PBEsol run on cadmium metaarsenate (space group P-31m, No. 162) finished: calculated bandgap = 2.13 eV
r2SCAN run on NbO2 (space group I41/amd) finished: average volume per atom = 11.8 Å^3/atom; vs experimental value: NbO2 (I41/a): volume = 11.69 Å³/atom (diffraction)
PBEsol run on RuNi (space group R-3m) finished: density of states within about 0.2 eV of the Fermi energy = 1.327 states/eV per atom, average Fermi velocity = 3.680 10⁵ m/s
PBEsol run on LiSiNO (space group Pca21) finished: average volume per atom = 9.8 Å^3/atom
PET-OMat-S (machine-learned potential) run on GeSi5 (space group P31m, No. 157) (remark: without LO-TO splitting) finished: maximum zone-center phonon frequency (no LO-TO splitting) = 492 cm-1
MACE-MPA-0 (machine-learned potential) run on KTlCl2 (space group P-3m1) finished: Hill shear modulus = 7.57 GPa, E_VRH = 19.64 GPa, elastic constant C11 = 22.49 GPa, elastic constant C12 = 11.40 GPa, elastic constant C13 = 11.16 GPa, elastic constant C33 = 36.09 GPa
LDA run on ordered Zr0.25Ti0.75Si (space group Pm, No. 6), at p = 2 GPa finished: density of states within about 0.2 eV of the Fermi energy = 0.293 states/eV per atom
PBEsol run on Zn6S5Te (space group P3m1, No. 156) finished: Hill shear modulus = 31.58 GPa, E_VRH = 82.64 GPa, elastic constant C11 = 117.7 GPa, elastic constant C12 = 54.70 GPa, elastic constant C13 = 41.77 GPa, elastic constant C33 = 135.3 GPa
PBE+U run on Ca2NiO3F (space group P4/nmm, No. 129) finished: enthalpy of formation = -2.63 eV per atom
r2SCAN run on LiCNS (space group P6_3mc, No. 186) finished: average volume per atom = 20.1 Å^3/atom
HSE06 run on ordered YSc0.5Al0.5N2 (space group R-3m, No. 166), +0.5% (10-10) biaxial strain finished: calculated bandgap = 1.30 eV
PBE run on HfTaSe4 (space group P2/m), +2.4% biaxial strain in the (100) plane finished: density of states within about 0.2 eV of the Fermi energy = 0.382 states/eV per atom
LDA (VWN) run on CeLaOs4 (space group F-43m, No. 216) finished: calculated bandgap = 0.00 eV
PBE run on ordered Ge0.5Si0.5O2 (space group P2_1, No. 4), +3% (001) biaxial strain finished: calculated bandgap = 4.34 eV
r2SCAN run on LuYIn2O6 (space group Imm2) finished: conduction-band effective mass = 0.38 m_0
optB88-vdW run on Mo3TiS5Se3 (space group P3m1, No. 156), in the unit cell of Hf3TiS5Se3 finished: calculated bandgap = 0.00 eV